Calculated properties

In experiments on Cu2GeS3 (Cc), the band gap is 1.59 eV (exciton photoluminescence). With HSE06 hybrid DFT, we obtain for copper germanium sulfide in Imm2 (remark: doubtful) a calculated minimum direct energy gap of 0.654 eV.
Calculations on In$_2$Al$_2$NP$_3$ in Pmm2 (+3% uniaxial strain along [010]) with vdW-DF-cx yield a calculated minimum direct energy gap of 0.257 eV.
Calculations on InAl$_2$P$_2$As in Imm2 with HSE06 hybrid DFT yield a calculated minimum direct energy gap of 1.888 eV.
With DFT (PBEsol), we obtain for KNa$_2$P in R3m (remark: doubtful: the gap is so narrow that the bands may be crossed or inverted) a calculated minimum direct energy gap of 0.103 eV.
When La2S3 (γ, Th3P4-defect structure, I-43d) is measured, the optical gap is 2.9 eV. With HSE06 hybrid DFT, we obtain for La2S3 in C2/m a calculated minimum direct energy gap of 2.996 eV.
With PBE0, we obtain for Rb$_2$CaF$_4$ in I4/mmm a calculated minimum direct energy gap of 8.757 eV, a modulus of rigidity (Hill average) of 18.90 GPa, an E$_{VRH}$ of 48.52 GPa, a c$_{11}$ of 80.17 GPa, a c$_{12}$ of 13.31 GPa and a c$_{13}$ of 19.93 GPa.
When HfO2 (monoclinic, P21/c) is measured, the smallest direct gap is 5.61 eV (powder, 300 K, diffuse reflectance). With HSE06 hybrid DFT, we obtain for hafnium oxide in Pbcn a calculated minimum direct energy gap of 6.467 eV.
With r2SCAN meta-GGA, we obtain for LaThN$_2$I in P2$_1$/m a calculated minimum direct energy gap of 2.705 eV.
With DFT (PBEsol), we obtain for ordered ZnSe$_{0.375}$Te$_{0.625}$ in P3m1 a calculated minimum direct energy gap of 0.508 eV.
With r2SCAN meta-GGA, we obtain for KIn$_4$I$_5$ in I4/m a calculated minimum direct energy gap of 1.929 eV.
With r2SCAN meta-GGA, we obtain for barium sulfite in P2$_1$/m (on the lattice of BaSeO3) a calculated minimum direct energy gap of 4.927 eV.
Calculations on gallium tantalate in Cmmm (+2% uniaxial strain along [010]) with DFT (PBEsol) yield a calculated minimum direct energy gap of 2.094 eV.